Simulation summary

Formula & Space group & Case & experiment & Theory & Remark & Result \\
\hline
Cs$_{2}$AuYI$_{6}$ & P4/mmm & - & - & PBEsol & doubtful: it includes the strain energy of another functional's geometry & formation energy -1.46 eV/atom \\
ordered Ge$_{0.5}$Si$_{2.5}$N$_{4}$ & Pm & +3% biaxial strain in the (010) plane & - & GFN1-xTB (tight binding) & - & energy relative to the unstrained cell 23.84 meV/atom; mean in-plane stress, positive in tension 10.65 GPa \\
TaVN$_{2}$ & P3m1 & -2% uniaxial strain along [0001] & - & r²SCAN & - & calculated band gap 0.00 eV \\
ordered Sn$_{0.5}$Ge$_{0.5}$ & Fmmm & - & - & r²SCAN & - & volume 23.4 Å³/atom \\
VNbO$_{4}$ & Pc & +1.6% biaxial strain in the (001) plane & - & PBEsol & - & volume 11.0 Å³/atom \\
AgSnF$_{6}$ & P$\bar{1}$ & +1.5% biaxial strain in the (001) plane & - & PBEsol & - & density of states within about 0.2 eV of the Fermi level 0.735 states/eV per atom; energy relative to the unstrained cell 1.057 meV/atom; mean in-plane stress, positive in tension 0.582 GPa \\
SnSSe & P2/m & +2% uniaxial strain along [001] & SnSSe (alloy, P-3m1): band gap = 1.59 eV (nanostructure, diffuse reflectance) & PBE+D3(BJ) & - & calculated band gap 0.61 eV \\
Mo$_{6}$NiS$_{8}$ & R$\bar{3}$ & - & - & PBEsol & - & net magnetic moment 0.04 μB/atom \\
FeCo$_{2}$Pd & C2/m & - & - & PBEsol & - & lattice constant a 4.990 Å; lattice constant b 8.416 Å; lattice constant c 2.513 Å; density 9.674 g/cm³; mean distance to the nearest neighbour 2.495 Å; β of the conventional cell 114.3 ° \\
SnGe2Te3 & P-3m1 & +1% biaxial strain in the (0001) plane & - & PBE & - & volume 29.3 Å³/atom \\
C14 Be$_{2}$Cr & - & -2.4% biaxial strain in the (10-10) plane & - & PBE & doubtful & density of states within about 0.4 eV of the Fermi level 0.369 states/eV per atom; energy relative to the unstrained cell 15.74 meV/atom; mean in-plane stress, positive in tension -11.87 GPa \\
ZrTi$_{2}$V$_{2}$N$_{5}$ & Immm & - & - & GFN1-xTB (tight binding) & - & volume 8.9 Å³/atom \\